Crystal  Symmetry  Case  experimental value  Theory  Remark  Computed energy band gap [eV]
ordered SnS1.25Se0.75  Cm, monoclinic  biaxially strained by -4.5% in the (100) plane  unstrained SnS1.25Se0.75 (alloy, P-3m1): optical gap = 1.71 eV (300 K, piezoreflectance)  PBEsol+D3  -  0.00
WReS2Te2  P3m1  -  -  r²SCAN+rVV10  -  0.00
ZnMnTe2  Cm, monoclinic  -  ZnMnTe2 (alloy, F-43m): optical gap = 2.0 eV (UV-vis-NIR absorption edge)  HSE06  -  2.17
δ-WN  P-6m2  -1% biaxial strain in the (11-20) plane  -  revPBE  -  0.00
argutite (germanium dioxide)  -  uniaxially strained by -3.6% along [001], zero transverse strain  unstrained GeO2 (rutile, P42/mnm): band gap = 4.68 eV  PBE0@PBE  -  4.90
Al2Ga  P-3m1, trigonal  -  -  PBEsol+SOC  -  0.00
ReMoS3Se  P3m1, trigonal  biaxially strained by +1% in the (0001) plane  -  PBE+D3(BJ)  -  0.00
8H-ZnS  P63mc  -1.6% biaxial strain in the (0001) plane  unstrained ZnS (8H, P63mc): band gap = 3.83 eV  LDA  -  2.27
Sn2NiCu2Ag3  R3m, rhombohedral  -  -  r2SCAN  -  0.00
ordered Ta0.25Nb0.75C  Cmmm, orthorhombic  at the lattice parameters of TaNb3N4  -  PBE  -  0.00
ordered AlP0.5As0.5  P3m1, trigonal  -2.4% strain applied along the [0001] axis  -  PBEsol  -  1.52
Cr2OTeI2  Pmm2  -  -  PBEsol  -  0.00
Zn3Pb3S2Se4  P4mm, tetragonal  -  -  PBEsol  -  0.00
GaAl2PAs2  P3m1  +0.75% uniaxial strain along [0001]  -  GW (G₀W₀@PBE)  -  1.76
Mn3Co3Sn2  Amm2  -3% biaxial strain in the (001) plane  -  PBE  -  0.00
MnSe  Fm-3m  at 3 GPa  MnSe (NaCl type, Fm-3m) at ambient pressure: band gap = 2.5 eV  PBEsol  -  0.00
zinc silicon nitride  R3m, rhombohedral  -  -  PBEsol+D3(BJ)  -  0.77
TiSi2O6  C2  +2% uniaxial strain along [010]  -  B3LYP  -  6.39
PSb  R3m, rhombohedral  -  -  r2SCAN  -  0.00
chalcopyrite magnesium silicon nitride  -  -3.6% biaxial (001) strain at constant perpendicular cell length  unstrained MgSiN2 (Pna21): band gap = 5.6 eV (X-ray emission and absorption)  PBEsol  -  3.35
SiGe  P3m1  -  Si0.5Ge0.5 (alloy, amorphous): optical gap = 1.45 eV (film, hydrogenated a-Si,Ge:H, about 50 at.% Ge, glow discharge, Tauc plot)  HSE06  -  0.94
SrPbGeO4  P212121  -  -  HSE06@PBE  doubtful: the k-points may have missed a band edge, or a crossing of bands  4.83
ordered GaTe0.5Se0.5  P-6m2, hexagonal  +0.8% strain applied along the [1-100] axis  GaTe0.5Se0.5 (alloy, monoclinic, C2/m): band gap = 1.8 eV (nanostructure, photoluminescence)  HSE06@PBE  -  0.68
antifluorite sodium selenide  -  -  -  HSE06@PBE  -  2.96
Rb2Y2S3O  Pm  -  -  PBE0@PBE  -  4.05
HfSSe  P3m1  +6.75% shear strain between [1-100] and [0001]  -  GW (G₀W₀@PBE)  -  1.11
NdSm  P63/mmc, hexagonal  -  -  PW91  -  0.00
Pb4P2S5Te2  R-3m  -  -  HSE06  -  0.42
ZrHf2S6  -  nanosheet, -1% equibiaxial in-plane strain  -  HSE06@PBE  -  1.93
BiSnSbSe4  -  nanosheet  -  HSE06  -  0.83
PbSi4C3Ge2  I-4m2  on the lattice of SnSi4C3Ge2  -  PBEsol  -  0.00
NiPt7GeSi7  Pm, monoclinic  -1.2% strain applied along the [010] axis  -  PBE  -  0.00